Simulation summary

* L12 FePd3: TM magnetic moment per atom 1.08 Bohr magnetons per atom [measured: saturation moment per atom = 1.1 μB (magnetic induction)]
* DyNiSi2 [Cmcm]: GGA-PBEsol (remark: not the ground state) magnetic moment per atom 1.20 Bohr magnetons per atom
* Sc2ZrCo3 [P4/mmm], (110) surface, 8.8 Å film: GGA-PBEsol magnetic moment per atom 0.00 Bohr magnetons per atom
* (11-20) CoPtNi2Si5 surface [P3m1], t_film = 3.7 Å: r2SCAN meta-GGA magnetic moment per atom 0.19 Bohr magnetons per atom
* (100) ScFeSi surface [I4/mmm], t_film = 9.6 Å: GGA-PBEsol magnetic moment per atom 0.17 Bohr magnetons per atom
* (11-20) Co3Pd2Ni3 surface [R3m], t_film = 6.4 Å: r²SCAN+rVV10 magnetic moment per atom 1.12 Bohr magnetons per atom
* (100) Ti3CoSi2 surface [Pnnm], t_film = 12.6 Å: AM05 magnetic moment per atom 0.12 Bohr magnetons per atom
* Mn2Ga2Sn [P-3m1], (0001) surface, 5.0 Å film: optPBE-vdW magnetic moment per atom 1.43 Bohr magnetons per atom
* Hf3Ir3Co3Al2In [Imm2]: vdW-DF2 magnetic moment per atom 0.25 Bohr magnetons per atom
* Mn3ReAu4Ga8 [Fmm2]: GGA-PBEsol magnetic moment per atom 0.51 Bohr magnetons per atom
* (010) MnTiVS4 surface [Cm], t_film = 6.5 Å: GGA-PBEsol (remark: doubtful) magnetic moment per atom 0.45 Bohr magnetons per atom
* Li2NiO2, (0001) thin film, around 10 Å in thickness: OFR2 magnetic moment per atom 0.40 Bohr magnetons per atom